Simulation summary

Crystal	Symmetry	Functional	Remark	Result	experiment
B-type O3Sm2	-	r2SCANh	4f levels left out	calculated bandgap energy 5.10 eV	O3Sm2 (B-form, C2/m): optical gap = 5.04 eV (film, 298 K, UV absorption edge)
LuCo3	R-3m	LAK	-	lattice parameter along the a axis 5.130 Å; c-axis length 24.033 Å	a = 4.955, c = 24.101 Å (PuNi3 type, X-ray diffraction)
K2O2	Cmce	HSE06	-	calculated minimum direct energy gap 4.11 eV	-
θ-CuAl2	I4/mcm	PBE	-	mean atomic volume 14.9 Å³ per atom	volume = 14.96 Å³/atom (diffraction)
InI	Cmcm	r2SCAN	-	energy of cohesion 2.37 eV/atom	cohesive energy = 2.35 eV per atom
BaZnF4	Cmc21	PBEsol	of the electrons alone, at long wavelengths	index of refraction 1.60; n_max − n_min 0.0392	refractive index = 1.524 (at 530 nm, greatest principal value)
Li2SiO3	Cmc21	r2SCAN+D4	-	calculated minimum direct energy gap 6.43 eV	-
CoCr2O4 spinel	-	optB88-vdW	-	net magnetic moment μ 0.00 μ_B/atom	saturation moment per atom = 0.0257 μB (spinel, 0 K)
NaH3Se2O6	P21/c	revPBE	it relaxed far from the starting structure	calculated bandgap energy 4.47 eV	optical gap = 4.95 eV (α, single crystal, 293 K, optical absorption edge)
TlCuSe2	I-42d	SCAN	-	lattice parameter along the a axis 5.876 Å; c-axis length 11.792 Å	a = 5.844, c = 11.65 Å (chalcopyrite, L.T., 298 K)
GeIn2Na2Se6	Cc	PBEsol	-	formation energy -0.65 eV/atom	-
Cs2Hg3I8	Cm	PBE+D3	-	formation energy -0.69 eV/atom	-
β-Bi2Mo2O9	-	PBE+D3	D3 may have made this false	formation energy -1.77 eV/atom	-
pyrite-type NiSe2	Pa-3	PBE0	-	lattice parameter along the a axis 6.087 Å	a = 5.96 Å (pyrite)
Bi2O5Sr2	Pnma	revPBE	-	formation energy -1.85 eV/atom	-
Ga4Mn	Im-3m	HSEsol	in its own antiferromagnetic order	net magnetic moment μ 0.00 μ_B/atom	-
pyrite-type OsTe2	-	r2SCAN	-	mean atomic volume 22.3 Å³ per atom	volume = 21.81 Å³/atom (diffraction)
Cr2O12S3	R-3	LAK	-	lattice parameter along the a axis 8.148 Å; c-axis length 22.133 Å	a = 8.132, c = 21.943 Å (hexagonal)
Fe2O9Se3	P6_3/m	BLYP	-	mean atomic volume 16.3 Å³ per atom	volume = 14.04 Å³/atom (293 K, diffraction)
C15 V2Zr	Fd-3m	RPBE	-	compressional wave velocity v_p 4.67 km s⁻¹; speed of sound (shear) 0.871 km s⁻¹; θ_D 115 K	Debye temperature = 219 K (Laves phase, calorimetric)
orthorhombic FeO3Y	Pnma	r2SCAN	with HSE06's ε∞	maximum Gamma-point phonon wavenumber with the LO-TO correction 689 cm⁻¹	-
MnSiO3	P21/c	AM05	-	Mn spin moment 3.99 Bohr magnetons	-
B6Nd	Pm-3m	MS2	-	bulk elastic modulus 185 GPa	bulk modulus = 205 GPa (single crystal, 200 K, ultrasonic)
tetragonal BiOCl	P4/nmm	HSEsol	-	formation energy -1.30 eV/atom	formation enthalpy = -87.7 kcal/mol (298 K)
Tl3AsS4	Pnma	r2SCANh	-	calculated minimum direct energy gap 2.56 eV	band gap = 1.8 eV
O7P2Si	Pa-3	LDA	without LO-TO splitting	ω_max(Γ) 1355 cm⁻¹	highest zone-centre phonon = 1234 cm⁻¹ (cubic, polycrystal, Ag mode, Raman spectroscopy)
AlB2-type B2Sc	-	BEEF-vdW	-	mean atomic volume 10.0 Å³ per atom	volume = 10.08 Å³/atom (diffraction)
Nb	Im-3m	optB88-vdW	-	bulk elastic modulus 174 GPa	bulk modulus = 171 GPa (isothermal, K' fixed at ultrasonic value, high-pressure X-ray diffraction)
Fe5O12Tb3	Ia-3d	r2SCAN+D3	-	bulk elastic modulus 171 GPa	-
B6LaNi12	Cmc2_1	r2SCAN	-	mean atomic volume 10.2 Å³ per atom	volume = 10.37 Å³/atom (diffraction)
Cs2O4S	Pnma	PET-OMATPES (a learned potential that was trained on r2SCAN), at its own relaxed structure and not DFT's	-	formation energy -2.03 eV/atom	formation enthalpy = -1443 kJ/mol (orthorhombic)
PbTaSe2	P-6m2	AM05	-	formation energy -0.67 eV/atom	-